Task: estimate the PBE result for a free-standing 2D crystal of BiScS3.
Answer: mean nearest-neighbour distance 2.564 angstrom, thickness d from the bottommost to the topmost atom 7.037 angstrom, lattice parameter a 3.686 angstrom, cell parameter along the b axis 14.30 angstrom and mean distance between the scandium site and the 3 closest atoms 2.505 angstrom

Q: What does r2SCAN give for Ba2CaWO6 (barium calcium tungsten oxide) [#87] (-1.5% biaxial strain in the (110) plane) (remark: doubtful)?
A: The hole effective mass (harmonic mean over directions) is 2.492 m0.

Task: estimate the PBEsol result for NbZrO4 [#123] (+1.2% uniaxial strain along [110]).
Answer: ⟨ε_⊥⟩ -0.287 %

Task: estimate the LDA result for a sheet of Mo3SnTe8 (+1.2% biaxial strain in its plane).
Answer: density of states N(E) averaged over approximately E_F ± 0.2 eV 0.486 states/eV per atom

Task: estimate the PBEsol result for Sr2RuNbO6 [#87].
Answer: net magnetic moment μ 0.10 Bohr magnetons per atom

Task: estimate the rev-vdW-DF2 result for GeO (germanous oxide) [#129] (at 1 GPa).
Answer: lowest zone-center optical phonon frequency (negative if imaginary) 115.1 cm^-1

Q: What does PBEsol give for Ag6AsPS6 [#146]?
A: The electron effective mass is 0.45 m0.

Q: What does PBE give for Sr2AlNbO6 [P4/mmm]?
A: The formation energy per atom is -2.94 eV/atom.

Q: What does SCAN give for VSSe [#186]?
A: The density of states N(E) averaged over approximately E_F ± 0.2 eV is 0.744 states/eV per atom.

Q: What does PBE give for YNi5 [P6/mmm] (+1% biaxial strain in the (0001) plane)?
A: The density of states N(E) averaged over approximately E_F ± 0.2 eV is 0.986 states/eV per atom, the spin polarisation near the Fermi level is -27.66 % and the largest local spin magnetic moment μ_spin is 0.349 Bohr magnetons.

Q: What does PBE give for ordered ScGa0.5Al0.5 [#65]?
A: The mean atomic volume is 19.2 A^3/atom.

Q: What does PBEsol give for In2CuSn3 [#194] (remark: doubtful)?
A: The density of states N(E) averaged over approximately E_F ± 0.4 eV is 0.492 states/eV per atom.

Task: estimate the PBE0 result for PbWO5 [#6].
Answer: theoretical direct band gap 3.587 eV

Task: estimate the PET-OMat-S (machine-learned potential) result for FeNiB8 [C2/m] (remark: without LO-TO splitting).
Answer: maximum zone-center phonon frequency (no LO-TO splitting) 898 cm^-1

Experiment gives ScNbO4 (P2/c) an optical gap of 4.8 eV (from a fit with excitons, not a Tauc plot, at room temperature, by diffuse reflectance, on a powder).
Task: estimate the GW (G₀W₀@PBE) result for ScNbO4 (scandium orthoniobate) [#4].
Answer: theoretical band gap 4.02 eV

Task: estimate the LDA result for Cd2Zn3SeTe4 [#160] (-2.4% uniaxial strain along [1-100], other dimensions held).
Answer: electron effective mass 0.07 m0

Q: What does PBE give for Ca3BAsO3 [#194]?
A: The electron effective mass is 0.27 m0.

Task: estimate the PBEsol result for rhombohedral perovskite lanthanum orthochromite (+0.75% uniaxial strain along [0001]).
Answer: net magnetic moment μ 0.00 Bohr magnetons per atom

Task: estimate the SevenNet-0 (machine-learned potential) result for Mn2PI [Cm] (remark: doubtful: it relaxed to a cell whose proportions differ from the given one's by over 8%).
Answer: mean atomic volume 21.5 A^3/atom

Task: estimate the PBEsol result for CoPt3Cu2 [P3m1] (-3% biaxial strain in the (11-20) plane) (remark: doubtful).
Answer: elastic strain energy 32.06 meV atom⁻¹

As measured, Al (Fm-3m) has a bulk modulus of 70 GPa.
Task: estimate the PBE result for α-aluminium.
Answer: compression modulus 79 GPa

Q: What does r²SCAN+rVV10 give for KAgPbN2 [P-4m2]?
A: The density of states N(E) averaged over approximately E_F ± 0.2 eV is 0.993 states/eV per atom.

Task: estimate the PBEsol result for HfMoN2 [#164] (+2.25% uniaxial strain along [1-100], other dimensions held).
Answer: density of states N(E) averaged over approximately E_F ± 0.2 eV 0.301 states/eV per atom

Task: estimate the MACE-MPA-0 (machine-learned potential) result for ordered Mg0.4Zn0.6O [#44].
Answer: lowest zone-center optical phonon frequency (negative if imaginary) 83.37 cm^-1

Q: What does PBE give for Na4Ca2CS2 [#123]?
A: The density of states N(E) averaged over approximately E_F ± 0.2 eV is 0.975 states/eV per atom, the C11 is 67.29 GPa, the C12 is 25.22 GPa, the C13 is 18.06 GPa, the C33 is 24.68 GPa and the C44 is 16.03 GPa.

Q: What does PBE give for ordered In1.5Ga0.5O3 [#146]?
A: The mean atomic volume is 12.6 A^3/atom.

Task: estimate the SevenNet-l3i5+D3(BJ) (machine-learned potential) result for Pb2ZrTiO6 (lead zirconate titanate 50/50) [#25] (started as Pmm2) (remark: without LO-TO splitting).
Answer: maximum zone-center phonon frequency (no LO-TO splitting) 701 cm^-1

Task: estimate the LDA result for Ga5AlN6 [#157] (+3% biaxial strain in the (0001) plane).
Answer: elastic strain energy 26.93 meV atom⁻¹ and average in-plane stress (tensile positive) 12.31 GPa

Q: What does HSE06@PBE give for SnGe6SeTe6 [#8] (+1.5% uniaxial strain along [100])?
A: The theoretical direct band gap is 0.662 eV.

Q: What does PBE give for TaVCN [#160] (on the lattice of TaNbCN)?
A: The density of states N(E) averaged over approximately E_F ± 0.2 eV is 0.522 states/eV per atom and the mean Fermi speed is 3.960 10⁵ m/s.

Q: What does MACE-MPA-0 (machine-learned potential) give for SrTi2SnS6 [#123] (at 4 GPa)?
A: The mean atomic volume is 20.5 A^3/atom.

Task: estimate the PBEsol result for HfZr2TiN4 [#25] (+2% uniaxial strain along [100], other dimensions held).
Answer: density of states N(E) averaged over approximately E_F ± 0.2 eV 0.287 states/eV per atom